Task: estimate the r²SCAN result for Pb4HgSTe4 (R3m).
Answer: volume 32 Å³ per atom

Task: estimate the r²SCAN result for orthorhombic Pd₂Ti (Fmmm).
Answer: volume 15 Å³ per atom

Task: estimate the r²SCAN result for tetragonal Al₅RhW₄ (P4/m).
Answer: volume 15 Å³ per atom

Task: estimate the r²SCAN result for monoclinic Nb₃LiO₈ (Cm).
Answer: volume 13 Å³ per atom
In experiments on Nb3LiO8 (P21/c), the volume is 11.40 Å³/atom (diffraction).

Task: estimate the HSE06 result for tetragonal InCuNiPd (I4̄m2).
Answer: volume 14 Å³ per atom

Task: estimate the PET-OMAD-S+D3(BJ) (machine-learned potential) result for orthorhombic SnSrO₃ (Imma).
Answer: volume 13 Å³ per atom
In experiments on SnSrO3 (Pnma), the volume is 13.07 Å³/atom (diffraction).

Task: estimate the HSEsol result for hexagonal WNb₄C₂N₃ (P6̄m2).
Answer: volume 11 Å³ per atom

Q: What does WC give for trigonal AlIn₅N₃P₃ (P3m1)?
A: The volume is 20 Å³ per atom.

Q: What does LDA give for orthorhombic TiMg (Cmme)?
A: The volume is 18 Å³ per atom.

Task: estimate the r²SCAN result for GeSi3 (Pmma) (-1% uniaxial strain along [100]).
Answer: volume 21 Å³ per atom

Q: What does PBEsol give for rhombohedral ordered MgS₀.₅Se₀.₅ (R3̄m)?
A: The volume is 19 Å³ per atom.

Q: What does HSE06 give for orthorhombic ZnCd₂SeSTe (Imm2)?
A: The volume is 28 Å³ per atom.

Task: estimate the vdW-DF-cx result for orthorhombic BiTlO₄ (Cmmm) (remark: doubtful: the cells may differ in a second way, such as a distortion that only some of them made, so their differences needn't come from the stated change).
Answer: volume 15 Å³ per atom

Q: What does HSE06 give for tetragonal VNbN (P4/nmm)?
A: The volume is 11 Å³ per atom.

Task: estimate the PBEsol result for orthorhombic LaGeNO₂ (Imma).
Answer: volume 11 Å³ per atom

Task: estimate the PBEsol result for ScAuTe2 (R-3m).
Answer: volume 31 Å³ per atom

Q: What does MACE-MPA-0 (machine-learned potential) give for orthorhombic CuCoLaCa (Amm2)?
A: The volume is 23 Å³ per atom.

Q: What does r²SCAN+D3(BJ)-ATM give for rhombohedral Bi₂BaB₂O₇ (R32)?
A: The volume is 14 Å³ per atom.

Q: What does PET-MAD-S 1.6 (machine-learned potential) give for orthorhombic WMg₃N₃ (Cmcm)?
A: The volume is 12 Å³ per atom.

Q: What does mBEEF give for tetragonal Mn₂YSi₂ (I4/mmm) (remark: doubtful)?
A: The volume is 16 Å³ per atom.

Q: What does LDA give for cubic TaAlCaSrO₆ (F4̄3m)?
A: The volume is 11 Å³ per atom.

Q: What does r²SCAN+D3(BJ)-ATM give for WRh2Cu (Pmmm)?
A: The volume is 14 Å³ per atom.

Task: estimate the HSE06 result for rhombohedral BiBa₂SbO₆.
Answer: volume 16 Å³ per atom
Experiment gives it a volume of 15.66 Å³/atom (diffraction).

Q: What does PBEsol give for orthorhombic Zn₂Cd₂S₃Se (Cmm2) (uniaxial strain ∥ [010]: +1.2%)?
A: The volume is 23 Å³ per atom.